{"formula": "NaP2ScSe6", "sg": "R3", "xc": "DFT (r2SCAN)", "formation energy [eV per atom]": -0.85}
{"formula": "F12Li2Mn3V2", "sg": "P312", "xc": "DFT (PBE)", "formation energy [eV per atom]": -2.45}
{"formula": "B4Be2Ti5", "sg": "Cmmm", "xc": "DFT (r2SCAN)", "formation energy [eV per atom]": -0.61}
{"formula": "AsCrTe3", "sg": "P3m1", "xc": "r2SCAN+rVV10", "formation energy [eV per atom]": -0.21}
{"formula": "BKLi2Se3", "sg": "P2_1/m", "xc": "DFT (PBE)", "formation energy [eV per atom]": -0.86}
{"formula": "beryllium fluoride", "sg": "I-43m", "lab value": "BeF2 (α (hexagonal, α-quartz type)): formation enthalpy -245.4 kcal/mol, or -3.547 eV/atom (298 K, calorimetry plus transition enthalpy)", "xc": "DFT (PBE)", "formation energy [eV per atom]": -3.25}
{"formula": "Sn5GeAs4", "sg": "P3m1", "xc": "DFT (r2SCAN)", "formation energy [eV per atom]": -0.02}
{"formula": "CaMnAs", "sg": "P4/nmm", "xc": "DFT (r2SCAN)", "formation energy [eV per atom]": -0.82}
{"formula": "bismuth oxyselenide", "sg": "P-3m1", "lab value": "Bi2O2Se (I4/mmm): formation enthalpy -437.7 kJ/mol (298 K, temperature dependence of measured decomposition pressure)", "xc": "DFT (r2SCAN)", "formation energy [eV per atom]": -0.98}
{"formula": "OsTa3", "sg": "Pm-3n", "xc": "DFT (r2SCAN)", "formation energy [eV per atom]": -0.37}
{"formula": "potassium nickel trichloride", "sg": "Imma", "xc": "r2SCAN+rVV10", "formation energy [eV per atom]": -1.58}
{"formula": "Ni12Fe7O24", "sg": "C2/m", "xc": "r2SCAN+U", "formation energy [eV per atom]": -1.38}
{"formula": "Ba3C6Mg2O16", "sg": "C2", "xc": "PBE0", "formation energy [eV per atom]": -2.14}
{"formula": "F7IMn", "sg": "C2/m", "xc": "DFT (r2SCAN)", "formation energy [eV per atom]": -2.00}
{"formula": "CdCl8Sr3", "sg": "R-3m", "xc": "vdW-DF3-opt2", "formation energy [eV per atom]": -2.28}
{"formula": "ordered Rb0.5Na0.5PO3", "sg": "C2", "xc": "DFT (r2SCAN)", "formation energy [eV per atom]": -2.41}
{"formula": "CoN2Si", "sg": "Pna2_1", "xc": "DFT (r2SCAN)", "formation energy [eV per atom]": -0.71}
{"formula": "trivanadium tetrasulfide", "sg": "C2/m", "xc": "r2SCAN+rVV10", "formation energy [eV per atom]": -1.32}
{"formula": "KFe4Se4", "sg": "Amm2", "xc": "r2SCAN+rVV10", "formation energy [eV per atom]": -0.58}
{"formula": "Fe3Na8S8", "sg": "C2", "xc": "DFT (r2SCAN)", "formation energy [eV per atom]": -1.09}
{"formula": "BaCoIO6", "sg": "P312", "xc": "r2SCAN+U", "formation energy [eV per atom]": -1.43}
{"formula": "CsInS4Sn", "sg": "P2_1/m", "xc": "DFT (PBE)", "formation energy [eV per atom]": -0.74}
{"formula": "K2NiF4-type FeO4Sr2", "xc": "r2SCAN+U+rVV10", "formation energy [eV per atom]": -2.54}
{"formula": "Mg2CdP2", "sg": "P-4m2", "xc": "BEEF-vdW", "formation energy [eV per atom]": -0.43}
{"formula": "Sc2Rh5PdB2", "sg": "P4/mmm", "xc": "DFT (r2SCAN)", "formation energy [eV per atom]": -0.79}
{"formula": "strontia", "sg": "P6_3/mmc", "lab value": "SrO (Fm-3m): formation enthalpy -592 kJ/mol (298 K, Kubaschewski thermochemical tables)", "xc": "DFT (r2SCAN)", "formation energy [eV per atom]": -2.93}
{"formula": "C3Ge4Mn6Th4", "sg": "C2/m", "xc": "DFT (r2SCAN)", "formation energy [eV per atom]": -0.50}
{"formula": "EuTi2As2", "sg": "I4/mmm", "xc": "DFT (PBE)", "formation energy [eV per atom]": -0.94}
{"formula": "beta-cristobalite AlPO4", "sg": "F-43m", "lab value": "AlPO4 (phase not stated): formation enthalpy -1733.8 kJ/mol (single crystal, 298 K)", "xc": "DFT (PBE)", "formation energy [eV per atom]": -2.61}
{"formula": "S3Se2TeW3", "sg": "Cm", "xc": "r2SCAN+rVV10", "formation energy [eV per atom]": -0.66}
{"formula": "CoO4U", "sg": "Imma", "xc": "r2SCAN+U", "formation energy [eV per atom]": -2.70}
{"formula": "B6GdSc2", "sg": "P6/mmm", "xc": "DFT (r2SCAN)", "formation energy [eV per atom]": -0.77}